Calculated properties

ZrRhAg2 in I4/mmm, (100) surface, 5.7 Å film
functional: HSEsol
D(E) averaged from about 0.2 eV below to about 0.2 eV above EF: 0.432 states/eV per atom

YPdAuIn in F4̄3m, neutral Y-on-In antisite defect, 32-atom cell, from the pure elements
functional: r2SCAN meta-GGA
defect formation energy: -0.28 eV

Ge5Si7C4 in P1, neutral Si vacancy (site 1 of 7), 32-atom cell, from the pure elements
functional: HSE06 hybrid DFT
remark: doubtful: it includes the strain energy of another functional's geometry
defect formation energy: 0.76 eV

InVO₄-I, Ta on the vanadium site (site 1 of 2), 1 in 4
functional: DFT (PBEsol)
substitution energy E_sub: -1.18 eV

CsK2I2Br in Cmmm
functional: r2SCAN+D4
remark: doubtful
hole effective mass (harmonic mean over directions): 1.149 m_e

RaBiO2I in Cmcm, (100) surface, 6.2 Å film
functional: DFT (PBEsol)
avg. NN distance rNN: 2.520 Å
slab thickness d between the centres of the outermost atoms: 10.06 Å
shortest interatomic distance: 2.079 Å

Sr2Rh5Zn5 in Pmmm, neutral Zn vacancy (next to 4 Rh and 4 Zn), 24-atom cell, from the pure elements
functional: MACE-MPA-0 (machine-learned potential)
defect formation energy: 1.64 eV

SrCoSeO6 in P312, (11-20) surface, 7.3 Å film
functional: r2SCAN meta-GGA
γ_surf: 0.77 J m⁻²

GeSi₇ in P4̄m2, neutral missing Ge atom, 64-atom cell
functional: DFT-LDA
remark: doubtful
cell spin magnetic moment: 0.243 μB
largest atomic spin magnetic moment: 0.034 μB

YInO₃ in P6₃cm, Ta on the Y site (site 2 of 2), 1 in 6
functional: DD-RSH-CAM
remark: doubtful: the result may have an error that comes from the set-up or the analysis
calculated width of the largest electronic gap close to EF: 3.256 eV
experiment: undoped YInO3 (P63cm): band gap 3.8 eV (powder, diffuse reflectance edge)

AuBi2As in R3m
functional: DFT (PBEsol)
D(E) averaged from about 0.4 eV below to about 0.4 eV above EF: 0.425 states/eV per atom

La₂AsSe in Pmmn, Ge on the As site, 1 in 8
functional: r2SCAN+D3(BJ)
D(E) averaged from about 0.4 eV below to about 0.4 eV above EF: 0.368 states/eV per atom

(110)-oriented Hf₄CoAg surface in P4/mmm, 8.9 Å film
functional: DFT (PBEsol)
avg. NN distance rNN: 2.703 Å
slab thickness d between the centres of the outermost atoms: 6.595 Å
shortest interatomic distance: 2.517 Å

CaRhSiN in P4/nmm, neutral missing Si atom, 32-atom cell, from the pure elements
functional: r2SCAN meta-GGA
defect formation energy: 5.79 eV

(100)-oriented AuCu₃In surface in Imma, 8.2 Å film
functional: DFT (PBEsol)
D(E) averaged from about 0.2 eV below to about 0.2 eV above EF: 0.337 states/eV per atom

Rh₃Sn₄ in P1̄
functional: HSE06 hybrid DFT
atomic volume: 19.7 Å3/atom

Rh₃InGaS₂ in R3̄m
functional: DFT (PBEsol)
heat of formation: -0.54 eV atom⁻¹

Hf₂Si in I4/mcm, Nb on the Hf site, 1 in 16
functional: r2SCAN meta-GGA
a: 6.528 Å
c-axis lattice parameter: 5.168 Å
doped-site bond distance d_avg, averaged over the 15 nearest neighbours: 3.142 Å
volume change per atom: -0.929 %

(112̄0)-oriented BaMgAuAg surface in R3m, 4.7 Å film
functional: r2SCAN+SOC
D(E) averaged from about 0.2 eV below to about 0.2 eV above EF: 0.360 states/eV per atom

Mg₆In₂Ga in P6̄2m, neutral missing Mg atom (13-fold site), 27-atom cell, from the pure elements
functional: PET-OMAD-S (machine-learned potential)
defect formation energy: 0.67 eV

Tl₂SeBr₆ in I4/m, neutral missing Se atom, 36-atom cell, from the pure elements
functional: DFT (PBEsol)
defect formation energy: 2.41 eV

TiGa₂F₈ in C2/m
functional: r2SCAN meta-GGA
remark: doubtful
conduction-band effective mass: 3.33 m_e

PtNiSi in P4/nmm, In on the Si site, 1 in 8
functional: r2SCAN meta-GGA
D(E) averaged from about 0.4 eV below to about 0.4 eV above EF: 0.183 states/eV per atom

(001)-oriented Hf₃Nb₂C₃N₂ surface in I4/mmm, 11.3 Å film
functional: r2SCAN+SOC
D(E) averaged from about 0.2 eV below to about 0.2 eV above EF: 0.318 states/eV per atom